Crystal; Symmetry; System; Functional; Remark; Result; experimental value
Sc2NbMo3; R-3m; -; r²SCAN+rVV10; -; theoretical VBM–CBM gap 0.0 eV; -
CsIrS2; P63/mmc; -; DFT-LDA; -; "mh* (harmonic average over directions) 0.759 m₀; VRH shear modulus G 46.05 GPa; Hill-averaged Young's modulus 117.3 GPa; single-crystal elastic constant C11 171.5 GPa; single-crystal elastic constant C12 70.53 GPa"; -
SrAuO2; C2/m; -1% uniaxial strain along [010]; WC; doubtful; mh* (harmonic average over directions) 1.395 m₀; -
Fe2Ru5Si; Pbam; -; HSE; not the ground state; magnetic moment 0.7 μB per atom; -
Sr4Mg4SnPb3; Pm; -; HSE; doubtful: it includes the strain energy of another functional's geometry; E_form -0.6 eV per atom; -
ordered InP0.4As0.6; I-4m2; +1.6% biaxial strain in the (110) plane; SOGGA11; -; "strain energy per atom 2.225 meV atom⁻¹; ⟨σ∥⟩ (tension positive) 0.856 GPa"; -
Zn2Ta3O8; C2/m; -; HSE; doubtful: it includes the strain energy of another functional's geometry; E_form -2.2 eV per atom; -
SrCaNb2O6; Pmn2_1; -; WC; -; average DOS within approximately ±0.4 eV of the Fermi level 0.296 states/eV per atom; -
ZrWSnS6; Cm; -; PET-MAD-S 1.6 (machine-learned potential); doubtful: it includes the strain energy of another functional's geometry; E_form -0.9 eV per atom; -
CsScSSe; R3m; -; GGA-PBEsol; -; electron effective mass m* 0.49 m₀; -
NaBrF2; R-3m; -; r²SCAN; -; mh* (harmonic average over directions) 1.281 m₀; -
Nb6NiBi2; P-62m; on the lattice of Mn6NiBi2; DFT-LDA; doubtful: it relaxed to a cell whose proportions differ from the given one's by over 8%; average DOS within approximately ±0.2 eV of the Fermi level 0.855 states/eV per atom; -
CrAg3; Pm-3m; -; r²SCAN; -; atomic volume 17 Å³ per atom; -
In3Ga5Se5S3; P3m1; -1.5% biaxial strain in the (0001) plane; rev-vdW-DF2; -; theoretical direct band gap 0.872 eV; -
MgCdY6In4; P4/mmm; -; HSE12; -; theoretical VBM–CBM gap 0.0 eV; -
Co6BSnPb; P4/nmm; -; GGA-PBEsol; -; E_form 0.0 eV per atom; -
B3 beryllium sulfide; -; +1.5% biaxial strain in the (111) plane, other dimensions held; HSE; -; "mean nearest-neighbor separation 2.108 Å; distance from sulfur to the closest atom in its first coordination shell 2.108 Å; longest S–neighbour distance in the first coordination sphere 2.126 Å"; -
VPd5As; P4/mmm; -; GGA-PBEsol; -; atomic volume 15 Å³ per atom; -
Rh; Fm-3m; +2.4% uniaxial strain along [111]; N12-SX; -; "average DOS within approximately ±0.2 eV of the Fermi level 0.772 states/eV per atom; average Fermi velocity 9.000 10⁵ m/s"; -
TaV2S3Se3; Cm; -; r²SCAN+D3(BJ); doubtful: it includes the strain energy of another functional's geometry; E_form -1.0 eV per atom; -
Fr2HfF6; P-3m1; -; r²SCAN0; -; theoretical VBM–CBM gap 10.1 eV; -
Co8BC3; C2/m; spins alternating (010) planes; HSE12; doubtful: it includes the strain energy of another functional's geometry; energy relative to the ferromagnetically initialized state -27.42 meV per Co atom; -
1T-platinum disulfide; -; +1.12% shear strain between [1-100] and [0001]; PET-OMat-S+D3(BJ) (machine-learned potential); doubtful: it relaxed to a cell whose proportions differ from the given one's by over 8%; "strain energy per atom 0.241 meV atom⁻¹; shear stress component 0.411 GPa"; -
B2 ruthenium aluminide; Pm-3m; -0.8% biaxial strain in the (110) plane; HISS+SOC; -; atomic volume 13 Å³ per atom; unstrained RuAl (Pm-3m): volume 13.39 Å³/atom (diffraction)